Calculated properties

1. Ga1 In1 Se3(010) surface [Cc], slab thickness = 11.9 Å: PBEsol calculated smallest direct gap 1.196 eV
2. YO2 [C2/m], (010) surface, 9.3 Å film: HISS calculated smallest direct gap 4.580 eV
3. As1 P1 [C2/m], ultrathin sheet, 1 monolayer: HSE06+D3(BJ) calculated smallest direct gap 2.580 eV [experimental value: bulk As1 P1 (alloy, Cmce): band gap 0.23 eV (FTIR absorption)]
4. Bi1 O8 Sb1 Sc2 [Cmmm]: PBEsol calculated smallest direct gap 0.548 eV
5. Ga1 O2 Tl1(010) surface [Ima2], slab thickness = 4.0 Å: HISS calculated smallest direct gap 3.643 eV
6. Cd2 Mg1 Se5 Zn2 [R3m]: HSE06 calculated smallest direct gap 1.833 eV
7. Al2 As5 B1 Ga2(11-20) surface [R3m], slab thickness = 5.8 Å: HISS calculated smallest direct gap 0.740 eV
8. Cd1 S2 Zn1 [Cm]: HSE06 calculated smallest direct gap 2.520 eV
9. O2 Sn1 Zn1 [P-1]: HLE16 calculated smallest direct gap 2.533 eV
10. Ba1 La2 O6 Sn1(001) surface [P21/c], slab thickness = 4.4 Å: r2SCAN calculated smallest direct gap 2.461 eV
11. Ba2 O4 Si1(010) surface [P21/m], slab thickness = 8.5 Å: HSE06 calculated smallest direct gap 4.642 eV
12. InSbSe2 [R-3m], (10-10) surface, 9.6 Å film: LDA calculated smallest direct gap 0.237 eV
13. Br1 F1 O1 Sn2(110) surface [Cmme], slab thickness = 10.3 Å: HSE06 calculated smallest direct gap 2.943 eV
14. Cu2 O3 [Fdd2]: r2SCAN+rVV10 calculated smallest direct gap 0.398 eV
15. Ca2 Se4 Sn1(010) surface [Pbam], slab thickness = 17.5 Å: PBEsol calculated smallest direct gap 0.545 eV
16. Hf1 S4 Sn1 [P21/m], ultrathin sheet, layer count 2: TASK calculated smallest direct gap 2.572 eV